Calculated properties

crystal  space group  case  theory  remark  result  lab value
monoclinic Al2GaYN4  C2/m  -  HSE06@PBE  -  calculated bandgap energy 3.13 eV  -
orthorhombic SnFeBa2O6  Cmmm  -  PBE  doubtful  spin polarization ratio near the Fermi energy -7.87 %  -
rhombohedral LiOH  R3m  -4.5% uniaxial strain along [0001], other dimensions held  PBEsol  -  total (electronic + ionic) dielectric constant 8.0  -
orthorhombic Mn2Ca4O7  Cmce  -  r²SCAN  -  largest local magnetic moment (spin contribution) 3.520 Bohr magnetons  -
NbWSn2S8  Cm  +3% uniaxial strain along [100], other dimensions held  optB88-vdW  -  electronic DOS in a window of about ±0.4 eV centered on the Fermi energy 0.373 states/eV per atom  -
monoclinic NbBiTe5  Pm  -  PBE  -  volume 53.6 Å³/atom  -
tetragonal Hf4Co4Ge7  I4/mmm  -  PBE  -  magnetic moment per atom 0.00 μB per atom  -
tetragonal Al2Ru  P4/mmm  -  PW91  -  calculated bandgap energy 0.00 eV  Al2Ru (Fddd): band gap 0.3 eV (polycrystal, 95% dense, Arrhenius fit of resistivity above 500 K)